First-principles data

crystal & symmetry & system & functional & V/N [Å3/atom] & lab value \\
\hline
HfS$_3$ & P2$_1$/m, no. 11 & ε_[010] = -3%, uniaxial & optB88-vdW & 20 & - \\
Sr$_2$PbSe$_3$ & P$\bar{3}$m1, no. 164 & - & PET-OMat-S (machine-learned potential) & 31 & - \\
Ga$_3$BiSe$_4$Te$_2$ & Cm, no. 8 & - & rVV10 & 29 & - \\
AlGa$_3$Se$_6$ & P1, no. 1 & - & HSE06 hybrid DFT & 26 & - \\
Ag$_4$Pt$_2$GaGe & P$\bar{6}$m2, no. 187 & - & r2SCAN meta-GGA & 18 & - \\
MgCdSi$_2$Sb$_2$As$_2$ & C2, no. 5 & - & DFT-LDA & 26 & - \\
Y2O2Te & I4/mmm & -0.8% biaxial strain in the (110) plane & DFT (PBEsol) & 18 & - \\
CsZn4P3 & P4/mmm & +1.2% uniaxial strain along [001] & DFT (PBEsol) & 21 & unstrained CsZn4P3 (P4/mmm): volume = 21.56 Å³/atom (200 K, diffraction) \\
Ba3InO5 & I4/mcm & - & r2SCAN meta-GGA & 18 & - \\
CsRbZnS & F$\bar{4}$3m, no. 216 & - & WC & 31 & - \\
PtPd$_2$ & I4/mmm, no. 139 & - & BEEF-vdW & 16 & - \\
CsLaS$_2$ & R3m, no. 160 & - & DFT-LDA & 31 & - \\
SrCaTi2SnO8 & Cm & - & r²SCAN-L & 13 & - \\
ZrIrPtZn & I$\bar{4}$m2, no. 119 & - & r²SCAN+D3(BJ) & 16 & - \\
Mg$_3$WN$_3$ & Cmcm, no. 63 & - & DFT (PBEsol) & 11 & - \\
TiO$_2$(B) & - & ε_[010] = +0.5%, uniaxial & PET-MAD-S 1.6 (machine-learned potential) & 12 & unstrained TiO2 (P42/mnm): volume = 10.41 Å³/atom (diffraction) \\
AcCuOTe & P4/nmm, no. 129 & - & r²SCAN+D4 & 22 & - \\
Sr2SiF8 & C2/m & +1% uniaxial strain along [001] & r²SCAN+D4 & 14 & - \\
KRbLaYTe$_4$ & P2/m, no. 10 & +1.6% biaxial strain parallel to (001) & DFT (PBEsol) & 38 & - \\
Sr2Au3Ge & R-3m & -0.75% biaxial strain in the (0001) plane & r²SCAN-L & 23 & - \\
chalcopyrite-type ZnSnSb$_2$ & - & +1.5% biaxial strain parallel to (110) & SevenNet-0+D3(BJ) (machine-learned potential) & 32 & - \\
β-BaZrF$_6$ & - & +3% biaxial strain parallel to (001) & PET-OMat-S (machine-learned potential) & 16 & unstrained BaZrF6 (Cmme): volume = 15.02 Å³/atom (293 K, diffraction) \\
NbPd$_2$Sn & Fm$\bar{3}$m, no. 225 & - & DFT (PBEsol) & 17 & - \\
HfNbVN$_3$ & Cm, no. 8 & - & r²SCAN+SOC & 10 & - \\
BaAgSn & P4/nmm & - & r²SCAN+SOC & 32 & - \\
SrNiSi & P4/nmm & +1% biaxial strain in the (001) plane & MS-PBEl & 24 & - \\
gray antimony (Sb) & - & -1.5% biaxial strain parallel to (10$\bar{1}$0) & HSE06 hybrid DFT & 31 & unstrained Sb (R-3m): volume = 30.21 Å³/atom (299 K, diffraction) \\
Hf$_3$TaS$_6$TeSe & Cm, no. 8 & - & optB88-vdW & 23 & - \\
HfZr2Cu & P4/mmm & +1.6% biaxial strain in the (001) plane & HSE06 hybrid DFT & 21 & - \\
V2S5 & P21/m & - & r²SCAN+rVV10 & 20 & - \\
La4Pd2Zn2BC & I4/mmm & -1.2% uniaxial strain along [100] & HSE06 hybrid DFT & 23 & - \\
Co$_4$Ni & Immm, no. 71 & -1.2% biaxial strain parallel to (100) & HSE06 hybrid DFT & 12 & - \\